Calculated properties

Formula & Space group & Case & experiment & Theory & Remark & Result \\
\hline
WN & P63mc & (10-10) surface, 5.0 Å film & - & DFT-PBEsol & - & average nearest-neighbor distance 1.906 Å; film thickness (nucleus to nucleus) 3.464 Å; minimum interatomic distance 1.906 Å \\
S6SeSn4Te & Pm, no. 6 & - & - & PET-OMat-S (machine-learned potential) & doubtful: it includes the strain energy of another functional's geometry & formation energy referenced to the Pm phases of Sn2S3Se and Sn2S3Te 0.108 meV atom⁻¹ \\
PbMg2I3Br3 & Pm & - & - & TPSS & doubtful: it includes the strain energy of another functional's geometry & formation energy referenced to the R3m phases of PbMg2I6 and PbMg2Br6 6.304 meV atom⁻¹ \\
As4In8N3P & R3m, no. 160 & - & - & DFT-PBEsol & - & volume per atom 22.6 A^3/atom \\
hexagonal cadmium telluride & - & (10-10) facet, 15.8 Å thick film & CdTe (P63mc): band gap 1.47 eV (film, UV-Vis absorption) & HSE06@PBE & - & calculated min. direct gap 1.843 eV \\
NiCu2 & Immm & (010) surface, 3.6 Å film & - & DFT-PBEsol & doubtful & average DOS within approximately ±0.2 eV of the Fermi level 0.883 states/eV per atom \\
Cl3PY2 & P4/mmm, no. 123 & - & - & DFT-r2SCAN & - & cell parameter a 5.536 Å; c-axis lattice parameter 5.285 Å \\
ordered In0.5Ga0.5S & R3m, no. 160 & 2D sheet, 3 ML & - & r²SCAN+rVV10 & doubtful & IP 5.64 eV \\